First-principles data

| crystal | symmetry | lab value | theory | volume [Å³/atom] |
|---|---|---|---|---|
| Ti₂Co₃Ge₂ | R3m | - | r2SCAN | 13.1 |
| K₂AgBr₃ | Pnma | - | r2SCAN+rVV10 | 31.0 |
| CoAlGe | P4/nmm | - | r2SCAN | 14.1 |
| BaIn₂Ge₂ | P3̄m1 | - | r2SCAN | 28.5 |
| Sr₂Pd₃PtZn₄ | P4̄m2 | - | r2SCAN | 19.6 |
| Be₂InO₂(PO₄) | C2/c | - | r2SCAN | 11.2 |
| BaLaNi₂Ge₄ | Amm2 | - | r2SCAN | 20.5 |
| Ba₂NiCl₆ | P2₁/c | - | r2SCAN+U+rVV10 | 26.3 |
| EuCd₁₁ | I4₁/amd | - | r2SCAN | 22.8 |
| Ba₃CrN₄ | Pbca | - | r2SCAN | 19.9 |
| Mn₅NiRh₄ | P4/mmm | - | r2SCAN | 13.6 |
| BaSnSb | P4/nmm | - | r2SCAN+rVV10 | 38.4 |
| K₅Mo₄O₁₄F | C2/c | volume 16.63 Å³/atom (293 K, diffraction) | r2SCAN | 16.6 |
| C12H22Cl2MgN10O6 | P-1 | - | r2SCAN+rVV10 | 9.9 |
| Ni2Pd8Cu | C2/m | - | r2SCAN | 14.1 |
| CaCuCrS₃ | P2₁/m | - | r2SCAN | 17.9 |